DFT results

Within r²SCAN, platinum aluminum oxide (Pt7Al3O6) (space group R-3m) is found to have a calculated density of 13.59 g/cm^3, a decomposition energy (negative if stable) of 28 meV/atom and a Fermi-level density of states of 0.45 per eV per atom.

Within r²SCAN, lithium calcium scandium oxide (Li2Ca5Sc4O10) (space group R-3m) is found to have a magnetic moment per atom of 0.0 μB/atom.

A (110) slab of sulvanite-type Cu3TaTe4 was studied in r²SCAN, where its surface energy equals 0.5 J m-2.

Within GGA-PBEsol, sodium aluminum oxide (Na2Al4O7) (space group P-1) is found to have a shear modulus of 78 GPa and a Young's modulus of 194 GPa.

Within derived from AMSET without the carriers' screening of phonons (r2SCAN's bands fitted to HSE06's, with spin-orbit coupling), and from the phonons' Boltzmann equation (r2SCAN+U), silver copper oxide (AgCu3O2) (space group R-3m) (temperature: 300) is found to have a peak n-type ZT at 900 K with the lattice thermal conductivity scaled from 300 K of 0.97.

BeB2O4 (space group R-3) (temperature: 300, grain: 20) was studied in HSE, where its phonon thermal conductivity in the direction of highest conductivity at 300 K from HSE06 Boltzmann transport calculations equals 135.43 W/m·K, its average isotopically pure lattice thermal conductivity at 300 K (BTE, HSE06) equals 105.12 W/m·K, its four-phonon scattering fraction for heat-carrying phonons at 300 K (BTE, HSE06) equals 1.9 %, its phonon mean-free-path at a normalised accumulated thermal conductivity of 0.5 at 300 K (Peierls–Boltzmann equation, HSE06) equals 325.1 nm, its lattice thermal conductivity along the a axis at 300 K from the Boltzmann transport equation with HSE06 equals 87.06 W/m·K and its lattice thermal conductivity along the b axis at 300 K from the Boltzmann transport equation with HSE06 equals 87.06 W/m·K.

lutetium manganese boride (LuMn3B2) (space group P6/mmm) was studied in G0W0@PBEsol, where its electron lifetime at 2 eV (G0W0 on PBEsol) equals 3.6 fs, its inelastic mean free path λ for electrons at 2 eV from one-shot GW with a PBEsol starting point equals 1.2 nm, its inelastic mean free path λ for electrons at 5 eV from one-shot GW with a PBEsol starting point equals 0.6 nm, its G0W0/PBEsol hot-hole lifetime at 2 eV equals 3.2 fs, its PBEsol+G₀W₀ inelastic mean free path (IMFP) of 2 eV holes equals 0.5 nm and its majority/minority spin ratio of the hot-electron mean free path at 2 eV from one-shot GW on top of PBEsol equals 2.1.

Zn2SnON2 (space group I-4m2) was studied in r²SCAN, where its electronic contribution to the dielectric constant from r2SCAN equals 6.85.

La4InS3 (space group Pm-3m) was studied in phonons alone in r2SCAN, at 300 K, where its electron MFP at 300 K from r²SCAN equals 18.1 nm.

A (001) slab of Zn2SiS2 (space group Cm) was studied in r²SCAN, where its surface energy equals 0.8 J m-2.

Within r²SCAN, Ti4Os3 intermetallic (space group I4/mmm) is found to have a V/N of 15 Å³ per atom.

TiTaN2 (space group P63/mmc) was studied in r²SCAN, where its enthalpy of formation equals -1.6 eV atom⁻¹.

Within r²SCAN, BeSi3B21P3 (space group Pm) is found to have a magnetic moment per atom of 0.0 μB/atom.

Within r²SCAN, Cd (space group Fm-3m) is found to have a V/N of 22 Å³ per atom. When Cd (P63/mmc) is measured, the volume is 21.59 Å³/atom (diffraction).

Ba4La4AlTi7O21N3 (space group P1) was studied in r²SCAN, where its enthalpy of formation equals -3.3 eV atom⁻¹.

Within r2SCAN+rVV10, TiOS (space group I4/m) is found to have a computed energy band gap of 0.6 eV.